{"compound": "AlGaBAs3", "space_group": "Imm2, #44", "method": "hybrid DFT (HSE06)", "frequency of the lowest Γ-point optical mode (negative values denote imaginary frequencies) [cm-1]": 84.33}
{"compound": "wurtzite CdS", "space_group": "P63mc", "system": "+1.5% biaxial strain in the (11-20) plane", "method": "HLE17", "calculated bandgap energy [eV]": 2.10, "expt.": "unstrained CdS (P63mc): band gap 2.41 eV"}
{"compound": "PtGa2S4", "space_group": "C2/m", "method": "BEEF-vdW", "average volume per atom [Å³ per atom]": 22.2}
{"compound": "WNbMo6", "space_group": "Amm2", "method": "DFT (r2SCAN)", "room-temperature resistivity [uOhm cm]": 5.0}
{"compound": "Al3B2As5", "space_group": "R3m, #160", "method": "DFT-PBEsol", "average volume per atom [Å³ per atom]": 19.0}
{"compound": "Li2MgZnN2", "space_group": "R3m", "system": "+1.5% shear strain between [11-20] and [1-100]", "method": "r2SCAN+D4", "static dielectric constant ε0": 11.7}
{"compound": "SrBi2O4 (strontium bismuth oxide)", "space_group": "C2/m, #12", "system": "-2% uniaxial strain along [001]", "method": "rVV10", "average volume per atom [Å³ per atom]": 18.3}
{"compound": "Zn3S2Se", "space_group": "I-4m2, #119", "system": "-1% biaxial strain in the (100) plane", "method": "DFT (r2SCAN)", "lattice parameter c [Å]": 16.28, "density [g cm⁻³]": 4.621, "⟨dNN⟩ [Å]": 2.347, "shortest Se–X distance (X in the first shell) [Å]": 2.418, "longest Se–X distance (X = first-shell neighbor) [Å]": 2.423, "strain component in the direction normal to (100) [%]": 0.777}
{"compound": "LaGaO3 (lanthanum gallium oxide)", "space_group": "P63/mmc, #194", "method": "r2SCANh", "average volume per atom [Å³ per atom]": 14.1, "expt.": "LaGaO3 (Pnma): volume 11.74 Å³/atom (diffraction)"}
{"compound": "Mg4STe3", "space_group": "Pmn21", "method": "TPSS", "electron effective mass m* [m0]": 0.20}
{"compound": "MoNbSeTe3", "space_group": "P3m1, #156", "system": "+3% biaxial strain in the (0001) plane", "method": "rMGGAC", "remark": "doubtful: the run may have ended in a false, metastable or unconverged electronic or spin state", "total magnetic moment per atom [Bohr magnetons per atom]": 0.00}
{"compound": "V3MoN4 (vanadium molybdenum nitride)", "space_group": "P-6m2, #187", "method": "DFT (r2SCAN)", "average volume per atom [Å³ per atom]": 8.9}
{"compound": "Ti-Ta compound TiTa3", "space_group": "P4/mmm, #123", "method": "MACE-MPA-0 (machine-learned potential)", "ΔHf [eV atom⁻¹]": 0.05}
{"compound": "Pt-Cu-Ga compound Pt2CuGa", "space_group": "I4/mmm, #139", "method": "PET-OMAD-S (machine-learned potential)", "Hill-averaged shear modulus GH [GPa]": 68.45, "isotropic Young's modulus in the Voigt–Reuss–Hill (VRH) scheme [GPa]": 184.2, "elastic constant C11 [GPa]": 277.1, "elastic constant C12 [GPa]": 164.8, "elastic constant C13 [GPa]": 165.2, "elastic constant C33 [GPa]": 250.2}
{"compound": "CuAu-ordered InCuTe2", "method": "hybrid DFT (HSE06)", "remark": "doubtful: it includes the strain energy of another functional's geometry", "ΔHf [eV atom⁻¹]": -0.42, "expt.": "InCuTe2 (I-42d): formation enthalpy -107.1 kJ/mol"}
{"compound": "Cd3Hg2Se5 (cadmium mercury selenide)", "space_group": "R3m, #160", "system": "+1% biaxial strain in the (10-10) plane, other dimensions held", "method": "Stillinger-Weber (force field)", "remark": "without LO-TO splitting", "ω_max(Γ) [cm-1]": 250}
{"compound": "Pt-Pb compound Pt5Pb", "space_group": "Cmmm, #65", "method": "hybrid DFT (HSE06)", "bulk elastic modulus [GPa]": 215}
{"compound": "CS14", "space_group": "R-3m", "system": "at 6 GPa", "method": "BEEF-vdW", "frequency of the lowest Γ-point optical mode (negative values denote imaginary frequencies) [cm-1]": 37.91}
{"compound": "K2SrPb2Se4", "space_group": "C2/m", "method": "DFT (r2SCAN)", "ΔHf [eV atom⁻¹]": -1.24}
{"compound": "Mg-Ti-Ir-Zn compound MgTiIrZn", "space_group": "F-43m, #216", "method": "DFT (r2SCAN)", "ΔHf [eV atom⁻¹]": -0.50}
{"compound": "Ti-Co compound Ti3Co", "space_group": "P63/mmc, #194", "method": "DFT-PBEsol", "ΔHf [eV atom⁻¹]": -0.05}
{"compound": "ZrWS4 (zirconium tungsten sulfide)", "space_group": "P2/m, #10", "method": "HSE06+D3(BJ)", "frequency of the lowest Γ-point optical mode (negative values denote imaginary frequencies) [cm-1]": 96.00}
{"compound": "Zn3AsBr3", "space_group": "Pm", "method": "r2SCAN+rVV10", "remark": "doubtful: it includes the strain energy of another functional's geometry", "ΔHf [eV atom⁻¹]": -0.85}
{"compound": "Ti-Os-Ir-In compound TiOsIrIn", "space_group": "F-43m, #216", "method": "DFT (r2SCAN)", "calculated bandgap energy [eV]": 0.00}
{"compound": "ε-Ni3N", "method": "DFT (r2SCAN)", "DOS within ~0.2 eV of EF [states/eV per atom]": 0.566}
{"compound": "CdHgSTe", "space_group": "Pmm2", "system": "+1.6% biaxial strain in the (001) plane", "method": "r2SCAN+rVV10", "average volume per atom [Å³ per atom]": 29.8}
{"compound": "KSnAs (potassium tin arsenide)", "space_group": "R3m, #160", "method": "MACE-MPA-0 (machine-learned potential)", "frequency of the lowest Γ-point optical mode (negative values denote imaginary frequencies) [cm-1]": 79.18}
{"compound": "Ag-Sn compound Ag2Sn3", "space_group": "P-3m1, #164", "method": "DFT-PBEsol", "ΔHf [eV atom⁻¹]": 0.04}
{"compound": "rhombohedral Al4C3", "system": "-2% biaxial strain in the (10-10) plane", "method": "DD-r2SCANH", "calculated bandgap energy [eV]": 2.19, "expt.": "unstrained Al4C3 (R-3m): band gap 3.0 eV (approximate value)"}
{"compound": "TlCaO6I", "space_group": "P312, #149", "system": "on the lattice of BaTlO6I", "method": "CAM-B3LYP", "calculated lowest direct band-gap energy E_dir [eV]": 5.790}
{"compound": "GePbS4", "space_group": "I-4, #82", "method": "hybrid DFT (HSE06)", "calculated bandgap energy [eV]": 2.34}
{"compound": "NaCaLaCl6 (sodium calcium lanthanum chloride)", "space_group": "P3, #143", "method": "hybrid DFT (HSE06)", "calculated bandgap energy [eV]": 6.10}